First-principles data

Q: What does HSE06@PBE give for wurtzite gallium monoarsenide (uniaxial strain ε = -0.75% along [0001])?
A: The computed band gap is 1.20 eV.
When unstrained GaAs (phase not stated) is measured, the band gap is 1.43 eV (E0 gap).

Q: What does DFT (PBEsol) give for MgZnO₂ (No. 156)?
A: The cell parameter a is 3.263 Å, the c-axis lattice parameter is 15.40 Å, the crystal density is 4.269 g cm⁻³, the average distance from each atom to its closest neighbor is 1.972 Å, the d_min(O–first shell) is 1.961 Å and the longest center-to-vertex distance in the O coordination polyhedron is 1.989 Å.

Task: estimate the GFN1-xTB (tight binding) result for SiGe (No. 8) (uniaxial strain ε = +0.8% along [010]).
Answer: mean atomic volume 23.2 Å³ per atom

Q: What does PET-OMat-S (machine-learned potential) give for Ga₃AlAs₄ (No. 38) (remark: without LO-TO splitting)?
A: The highest-frequency Γ mode without LO–TO splitting is 349 1/cm.

Task: estimate the rev-vdW-DF2 result for WMoTe₄ (No. 164) (uniaxial strain ε = -2% along [0001]).
Answer: strain energy 1.741 meV per atom and stress along the uniaxial loading direction (positive for tension) -1.081 GPa

Task: estimate the DFT-LDA result for Bi2FeAlO6 (C2/m) (remark: doubtful).
Answer: maximum site-projected spin moment 2.093 μ_B

Q: What does DFT (PBEsol) give for Ba₂SnTiO₆ (No. 38) (+1.5% axial strain along [001] at fixed cross-section)?
A: The strain energy is 2.037 meV per atom and the stress along the uniaxial loading direction (positive for tension) is 3.194 GPa.

Task: estimate the DFT (PBE) result for FeCoNi (Imm2) (+3% biaxial strain in the (001) plane).
Answer: total magnetic moment per atom 1.65 μB per atom
Experiment gives unstrained Fe0.3333Co0.3333Ni0.3333 (alloy, Fm-3m) a saturation moment per atom of 1.7 μB (5 K, SQUID magnetometry).